First-principles data

1. Ti5Cu (Cmmm, orthorhombic): HSE06 (remark: without LO-TO splitting) ω_max(Γ) 281 cm^-1
2. LaScNi4In2 (P-6m2, hexagonal): PBEsol (remark: without LO-TO splitting) ω_max(Γ) 246 cm^-1
3. ZrMo2C (P63/mmc, hexagonal): PBEsol (remark: without LO-TO splitting) ω_max(Γ) 637 cm^-1
4. ZrSn3S6Se2 (C2/m): PET-OMat-S (machine-learned potential) (remark: without LO-TO splitting) ω_max(Γ) 302 cm^-1
5. Sn2ZrSe6 (R-3, rhombohedral): r2SCAN+D3(BJ) (remark: without LO-TO splitting) ω_max(Γ) 249 cm^-1
6. ZrSSe (P21/m, monoclinic), +1.5% biaxial strain in (100), no Poisson relaxation: optPBE-vdW (remark: without LO-TO splitting) ω_max(Γ) 295 cm^-1
7. GaSb: MACE-MPA-0 (machine-learned potential) (remark: without LO-TO splitting) ω_max(Γ) 199 cm^-1 [experiment: highest zone-centre phonon 225.6 cm⁻¹ (zinc blende, Raman scattering)]
8. RuPd2NiGe2 (P-4m2, tetragonal), uniaxially strained by +1.5% along [001]: r2SCAN (remark: without LO-TO splitting) ω_max(Γ) 276 cm^-1